Simulation summary

- davemaoite (CaSiO$_{3}$) (Pm$\bar{3}$m): DFT (LDA) average volume per atom 8.8 Å^3/atom; vs experiment: CaSiO3 (P-1): volume 12.18 Å³/atom (diffraction)
- SrSnO$_{3}$ (Imma): SevenNet-l3i5 (machine-learned potential) average volume per atom 13.8 Å^3/atom; vs experiment: SrSnO3 (Pnma): volume 13.07 Å³/atom (diffraction)
- Nb$_{6}$Pd$_{7}$ (R$\bar{3}$m): DFT (PBEsol) average volume per atom 16.0 Å^3/atom
- NbFeIrNi (Pmmm), under biaxial strain of -3% in the (001) plane: PET-OMat-S (machine-learned potential) average volume per atom 13.1 Å^3/atom
- InAl5As4P2 (P3m1): DFT (r2SCAN) average volume per atom 22.9 Å^3/atom
- IF$_{5}$ (Cmc2$_{1}$), under 2 GPa pressure: r2SCAN+D3(BJ) average volume per atom 14.2 Å^3/atom; vs experiment: IF5 (C2/c) at ambient pressure: volume 15.91 Å³/atom (diffraction)
- CuIn$_{2}$BiSe$_{2}$ (I$\bar{4}$m2): DFT (LDA) average volume per atom 27.2 Å^3/atom
- Ti$_{2}$H$_{3}$Br$_{3}$ (Amm2): r2SCAN+D3(BJ) average volume per atom 21.6 Å^3/atom